crystal, space group, system, functional, remark, result, experimental value
cadmium platinum oxide Cd₂PtO₄, Cmmm, in the unit cell of Ca₂PtO₄, HSE06 hybrid DFT, doubtful, theoretical smallest direct gap 1.730 eV, -
N-Nb2O5, C2/m, -3.6% biaxial strain in the (001) plane, M08-SO, -, theoretical smallest direct gap 6.962 eV, "unstrained Nb2O5 (orthorhombic, Pbam): band gap 3.5 eV"
Hf₃S₅Se, Cm, strained +0.75% in shear between [010] and [100], DFT-LDA, -, theoretical smallest direct gap 0.959 eV, "unstrained Hf3S5Se (alloy, P-3m1): band gap 1.73 eV (300 K, optical absorption edge)"
stannic oxide, Ama2, -, DFT (PBEsol), -, theoretical smallest direct gap 2.330 eV, SnO2 (P42/mnm): band gap 3.5 eV (approximate)
cesium platinum antimonide Cs₂PtSb₂, Cmcm, -, HSE06 hybrid DFT, -, theoretical smallest direct gap 1.490 eV, -
Pb₃CdSe₂Te₂, R-3m, +1.5% (11-20) biaxial strain, HSE06 hybrid DFT, -, theoretical smallest direct gap 1.259 eV, -
AcInOS₂, P4/nmm, -, HSE06 hybrid DFT, -, theoretical smallest direct gap 2.548 eV; hole mass (harmonic mean over directions) 0.665 m_e, -
hexagonal SrNiO3, P63/mmc, -, GW (G0W0@HSE06), -, theoretical smallest direct gap 3.997 eV; median energy of the optical transitions 6.335 eV, -
barium tin oxide Ba₆SnO₈, Fm-3m, +1.5% (001) biaxial strain, SCAN0, -, theoretical smallest direct gap 3.601 eV, -
C11H13ClN2O, P-1, -, B3PW91, -, theoretical smallest direct gap 4.555 eV, -
CH4N2Se, Pnma, on the lattice of CH4N2S, HSE06+D3, -, theoretical smallest direct gap 4.062 eV, -
InGa₅Te₃Se₃, Cm, -0.5% (001) biaxial strain, DFT-LDA, -, theoretical smallest direct gap 0.818 eV, -
cesium indium bromide Cs₂InBr₅, P4/mmm, in the unit cell of Cs₂InCl₅, HSE06 hybrid DFT, -, theoretical smallest direct gap 2.900 eV, -
Ag₂POF₅, Imm2, in the unit cell of Ag₂AsOF₅, HSE06 hybrid DFT, -, theoretical smallest direct gap 3.719 eV, -
C₁₈H₁₀Se₄, P-1, in the unit cell of C₁₈H₁₀Te₄, B3PW91, -, theoretical smallest direct gap 1.308 eV, -
sodium lithium gallium carbide Na₃LiGa₄C₄, P-6m2, -, HSE03, -, theoretical smallest direct gap 0.710 eV, -
AuO2F, C2221, -, DFT-LDA, doubtful: it relaxed to a cell whose proportions differ from the given one's by over 8%, theoretical smallest direct gap 0.921 eV, -
MgHg₄SeTe₄, R3m, -, PBE0-1/3, -, theoretical smallest direct gap 1.031 eV, -
RbO₃I, R3m, in the unit cell of KO₃I, DFT (PBEsol), -, theoretical smallest direct gap 1.637 eV, unstrained RbO3I (R3m): band gap 4.0 eV (powder)
copper zinc oxide Cu₂ZnO₄, I4₁/a, in the unit cell of Ag₂ZnO₄, r2SCAN meta-GGA, -, theoretical smallest direct gap 0.567 eV, -
carbon oxysulfide, R3m, 3 GPa, HSE06+D3, -, theoretical smallest direct gap 5.856 eV, -
Mg₃Zn₃S₂Se₄, P3m1, 4 GPa, PBEsol+D3(BJ), -, theoretical smallest direct gap 1.873 eV, -
C₂H₃InClN, P2₁/m, 0.5 GPa, r²SCAN0, -, theoretical smallest direct gap 2.010 eV, -
LiB₃S₅, P1, -, HSE06 hybrid DFT, -, theoretical smallest direct gap 3.592 eV; hole mass (harmonic mean over directions) 1.482 m_e, -